Computed values

Q: What does r2SCAN+U give for Ba2Cu3ScO6 (space group P4/mmm)?
A: The formation energy is -2.1 eV/atom.

Q: What does r2SCAN give for Ba2Pt3AgIn4 (space group P-4m2)?
A: The colour CIELAB (L*) is 82, the colour CIELAB (a*) is -5, the colour CIELAB (b*) is 12 and the colour CIELAB (C*) is 13.

Task: estimate the r2SCAN+rVV10 result for Ba2GaSnN (space group P2_1/m).
Answer: plasma frequency 0.75 eV, rms Fermi velocity 2.92 ×10⁵ m/s, resistivity times mean free path 285 ×10⁻¹⁶ Ω m², lowest plasma frequency 0.35 eV, highest plasma frequency 1.13 eV and resistivity times mean free path along best axis 143 ×10⁻¹⁶ Ω m²

Task: estimate the r2SCAN result for HfNb2B6 (space group P6/mmm) (remark: metallic, and in good metals electrons carry most of the heat).
Answer: bulk over shear modulus 1.26, longitudinal sound speed 8.31 km/s, transverse sound speed 5.16 km/s, mean sound speed 5.69 km/s, Debye temperature 801 K and minimum lattice thermal conductivity 2.3 W/(m K)

Q: What does r2SCAN give for CeAgPa2O8 (space group F222)?
A: The electrons per atom (filled shells, Ag 4d) is 9.4, the band centre from the valence band top (filled shells, Ag 4d) is -2.87 eV, the electrons per atom (filled shells, Ce 5d) is 1.3, the band centre from the valence band top (filled shells, Ce 5d) is -3.82 eV, the electrons per atom (filled shells, Ce 4f) is 0.9 and the band centre from the valence band top (filled shells, Ce 4f) is -2.15 eV.

Task: estimate the r2SCAN result for NaLi3ZnTeO6 (space group C2).
Answer: quadrupole coupling size (Zn) 9.14 MHz, highest NQR line (Zn) 2.46 MHz, field gradient Vzz (Te) -1.13 ×10²¹ V/m² and field gradient's asymmetry (Te) 0.05

When LaN (Fm-3m) is measured, the bulk modulus is 135.5 GPa (powder, high-pressure XRD). When LaN (cubic, Fm-3m) is measured, the density is 6.73 g/cm³ (298 K).
Task: estimate the r2SCAN result for lanthanum nitride (space group Pmmn).
Answer: shear modulus 43.7 GPa, Young's modulus 117 GPa, Poisson ratio 0.34, density 6.79 g/cm³, hydrostatic bulk modulus 120 GPa and universal anisotropy index 3.4

Q: What does r2SCAN+rVV10 give for Ra4AsBr4 (space group C2/m)?
A: The unscreened plasma energy of free electrons is 1.99 eV, the least unscreened plasma energy over polarisations is 1.21 eV, the lowest plasmon is 1.21 eV, the width of clear window above plasmon is 0.97 eV, the sunlight absorbed by an opaque piece is 81 % and the daylight through a 10 nm film is 87 %.

Task: estimate the r2SCAN result for SrCa2Rh (space group Pnma) (remark: metallic, and in good metals electrons carry most of the heat).
Answer: bulk over shear modulus 2.24, longitudinal sound speed 3.58 km/s, transverse sound speed 1.90 km/s, mean sound speed 2.12 km/s, Debye temperature 200 K and minimum lattice thermal conductivity 0.41 W/(m K)

Task: estimate the HSE06 result for KLiMgS2 (space group I-4m2).
Answer: theoretical least direct gap 4.44 eV and theoretical band gap with spin-orbit coupling 4.15 eV

Q: What does r2SCAN give for NbFe8Al3 (space group P3m1)?
A: The formation energy is -0.1 eV/atom.

Q: What does r2SCAN+rVV10 give for BiSbTe3 (space group P2_1/m)?
A: The electrons per atom (filled shells, Bi 6s) is 2.0, the band centre from the valence band top (filled shells, Bi 6s) is -10.92 eV, the electrons per atom (filled shells, Bi 6p) is 2.6, the electrons per atom (filled shells, Sb 5s) is 1.9, the band centre from the valence band top (filled shells, Sb 5s) is -8.73 eV and the electrons per atom (filled shells, Sb 5p) is 2.7.